Computed values

Within DFT (r2SCAN), Ba2ZnSi2O7 (C2/c) is found to have a theoretical band gap of 4.77 eV.
Within DD-r2SCANH with spin-orbit coupling, CsInCl<sub>3</sub> (No. 87) (on the r2SCAN+rVV10 structure) is found to have a theoretical band gap of 3.57 eV. Experimentally, it has an optical gap of 3.0 eV (charge-ordered distorted double perovskite, 300 K, optical absorbance).
Within evGW0, cubic BAs (F-43m) (on the r2SCAN structure) is found to have a theoretical band gap of 2.12 eV. In experiments on BAs (F-43m), the band gap is 1.83 eV (zincblende, single crystal, UV-Vis transmission).
zincblende aluminum phosphide (No. 216) was studied in LAK, where its theoretical band gap equals 2.40 eV. Measurements on AlP (F-43m) find a band gap of 2.45 eV (300 K, indirect absorption edge).
Within PBE0, AgPd(IO<sub>3</sub>)<sub>3</sub> (No. 2) (on the r2SCAN structure) is found to have a theoretical band gap of 4.08 eV.
Within r2SCANh, rocksalt sodium bromide (No. 225) is found to have a theoretical band gap of 5.61 eV. When it is measured, the band gap is 7.5 eV (NaCl structure).
Within hybrid DFT (HSE06), KF (Fm-3m) is found to have a theoretical band gap of 8.10 eV. Experiment gives it a band gap of 10.8 eV.
Within r2SCAN with spin-orbit coupling, sodium hexatitanate (No. 12) (on the r2SCAN structure) is found to have a theoretical band gap of 3.46 eV. Measurements on it find a band gap of 3.5 eV (powder).
palladium iodate (No. 61) was studied in HSEsol, where its theoretical band gap equals 2.93 eV.
Within PBE0, Ba2NiWO6 (Fm-3m) is found to have a theoretical band gap of 5.39 eV. Experimentally, Ba2NiWO6 (Fm-3m) has a band gap of 3.2 eV (powder, UV-visible diffuse reflectance).
Within revPBE+D3, Cu<sub>2</sub>MgSiS<sub>4</sub> (No. 31) is found to have a theoretical band gap of 2.02 eV. As measured, it has an optical gap of 3.2 eV (at an unstated temperature, by diffuse reflectance).
Within r2SCAN0, LaVI<sub>5</sub>O<sub>16</sub> (No. 14) (on the r2SCAN structure) is found to have a theoretical band gap of 4.86 eV.
Within HSEsol, bismuth thiophosphate (No. 73) is found to have a theoretical band gap of 2.24 eV.
La<sub>10</sub>OSe<sub>14</sub> (No. 142) (on the r2SCAN+rVV10 structure) was studied in G₀W₀@HSE06, where its theoretical band gap equals 2.76 eV.
CsYTe3O8 (R-3) was studied in PBE0, where its theoretical band gap equals 5.45 eV.
Within PBE0, Ba<sub>3</sub>GeS<sub>5</sub> (No. 62) (on the r2SCAN+rVV10 structure) is found to have a theoretical band gap of 3.89 eV. In experiments on Ba3GeS5 (Pnma), the band gap is 3.0 eV (orthorhombic, single crystal).
NbI5 (P-1) (on the r2SCAN+rVV10 structure) was studied in hybrid DFT (HSE06), where its theoretical band gap equals 1.30 eV. When NbI5 (phase not stated) is measured, the band gap is 1.0 eV.
Within G₀W₀@r2SCAN, plus r2SCAN's shift by spin-orbit coupling, alpha-BaZn2As2 (Pnma) (on the r2SCAN structure) is found to have a theoretical band gap of 0.88 eV. In the lab, BaZn2As2 (tetragonal ThCr2Si2-type (beta), I4/mmm) shows a band gap of 0.23 eV (ceramic, four-probe dc conductivity).
Within HSE06+D3, BaNd2CuO5 (P4/mbm) (remark: 4f levels left out) is found to have a theoretical band gap of 3.64 eV.
lithium trihydrogen selenite (No. 7) (on the r2SCAN structure) was studied in hybrid DFT (HSE06), where its theoretical band gap equals 5.86 eV. In the lab, it shows an optical gap of 4.9 eV (single crystal, 298 K, approximate value, optical absorption edge).
YNiSb (F-43m) (on the r2SCAN structure) was studied in r2SCANh, where its theoretical band gap equals 0.68 eV.
Within B3LYP, K2FeGe3Se8 (P21) (remark: it relaxed far from the starting structure) is found to have a theoretical band gap of 2.51 eV. Experiment gives it a band gap of 1.95 eV (monoclinic).
Within r2SCANh, Ba<sub>5</sub>(BO<sub>3</sub>)<sub>3</sub>F (No. 62) is found to have a theoretical band gap of 5.45 eV. Experiment gives Ba5(BO3)3F (Pnma) an optical gap of 5.3 eV (orthorhombic, Sr5(BO3)3F type, single crystal, 300 K, optical absorption).
barium zinc oxysulfide (No. 63) was studied in DFT (PBE), where its theoretical band gap equals 2.28 eV. Experiment gives it a band gap of 3.9 eV (powder, diffuse reflectance).
Within LAK, Sm<sub>2</sub>Ti<sub>2</sub>O<sub>5</sub>S<sub>2</sub> (No. 139) (remark: 4f levels left out) is found to have a theoretical band gap of 1.44 eV. Experimentally, it has a band gap of 2.0 eV (approximate value).
Within G₀W₀@r2SCAN, plus r2SCAN's shift by spin-orbit coupling, bismuth zinc oxyborate (No. 32) (on the r2SCAN structure) is found to have a theoretical band gap of 4.06 eV. As measured, Bi2ZnB2O7 (phase not stated) has a band gap of 3.03 eV.
Within r2SCAN with its own U and V, trirutile-type nickel tantalate (on the r2SCAN+U structure) is found to have a theoretical band gap of 4.23 eV.
Within r2SCAN0, Hg3Se2Br2 (C2/m) is found to have a theoretical band gap of 3.37 eV. Experimentally, it has a band gap of 2.22 eV (direct).
Within optB88-vdW, 9R-barium ruthenate is found to have a theoretical band gap of 0.00 eV.
Within r2SCANh, Zn<sub>3</sub>P<sub>2</sub>S<sub>8</sub> (No. 118) is found to have a theoretical band gap of 3.42 eV. Experimentally, it has a band gap of 3.12 eV (optical).
InGaO<sub>3</sub> II was studied in r2SCAN+D3, where its theoretical band gap equals 2.28 eV. In the lab, InGaO3 (β-Ga2O3 type, C2/m) shows a band gap of 3.3 eV (approximate).
zircon-type europium orthovanadate was studied in PBE0, where its theoretical band gap equals 4.25 eV.